Computed values

2H-SnS2 [P-3m1], +3% biaxial strain in the (0001) plane by PBEsol+D3(BJ) -> lowest zone-center optical phonon frequency (negative if imaginary) 198.4 1/cm
monoclinic YGaAl4N6 [Cm, No. 8], +1% biaxial strain in the (001) plane, other dimensions held by PBE -> theoretical minimum direct band gap 2.751 eV
orthorhombic BiSbO4 [Cmmm, No. 65], at 12 GPa by PBE -> distance from O to its farthest first-shell neighbor 2.066 Å, change in cell volume -7.137 %
ZrNi4Zn [F-43m], +0.8% biaxial strain in the (110) plane by vdW-DF-cx -> DOS near EF (about ±0.2 eV) 0.627 states/eV per atom, elastic strain energy 1.789 meV atom⁻¹, mean in-plane stress σ∥ (positive = tensile) 2.719 GPa
rhombohedral Zn3InAlO6 [R3m, No. 160], at 2.5 GPa by PBEsol -> change in cell volume -1.670 %
monoclinic TiYTa2O8 [C2, No. 5] by SevenNet-l3i5 (machine-learned potential) -> volume per atom 12 A^3/atom
ilmenite-type ZnSnO3 [R-3] by r2SCAN -> theoretical minimum direct band gap 2.233 eV; vs experimental value: band gap = 3.7 eV (powder, optical absorption)
rock-salt AgBr, started as rocksalt by PET-OMAD-S (machine-learned potential) -> volume per atom 23 A^3/atom; vs experimental value: volume = 24.04 Å³/atom (diffraction)